Crystal	Symmetry	Case	Theory	Remark	Result	experimental value
KTaO3	R-3	-	vdW-DF-C09	-	calculated minimum vertical band gap 4.602 eV	KTaO3 (Pm-3m): smallest direct gap = 4.35 eV (single crystal, spectroscopic ellipsometry)
InGaAl4Sb6 (indium gallium aluminum antimonide)	Pm	neutral V_Ga defect, vs. pure elements, 48 atoms/cell	DFT-PBEsol	doubtful	ΔEf 1.97 eV	-
Pd-Ni-Au-In compound PdNiAuIn2	P3m1	(11-20) slab, d_slab = 8.7 Å	MACE-MPA-0 (machine-learned potential)	-	surface energy σ 0.85 J m⁻²	-
Fe3Co4Pt	I4/mmm	neutral Pt-on-Co antisite, 32-atom cell	DFT-PBEsol	-	max. displacement of host atoms 0.128 Å	-
Mg-Ag-Cu compound MgAgCu2	I-4m2	(100) slab, d_slab = 7.7 Å	DFT-PBEsol	-	calculated electronic band gap 0.00 eV	-
Sr3IrC3P2N	Pm	-	DFT-r2SCAN	-	a 9.243 Å; lattice parameter b 5.655 Å; c-axis lattice parameter 9.314 Å; ρ 4.341 g/cm3; average distance from each atom to its closest neighbor 1.928 Å; interaxial angle β in the conventional cell 117.0 degrees	-
Sc-Ni-Pt-Cu compound Sc6Ni3PtCu6	P-6	-	PET-OMat-S (machine-learned potential)	-	vt (polycrystal) 2.248 km s⁻¹; θD from elastic constants 297.5 K	-
LiLa2FeO6 (lithium lanthanum iron oxide)	R-3	-	PBEsol+U	not the ground state	highest spin moment of any atom 2.780 μB	-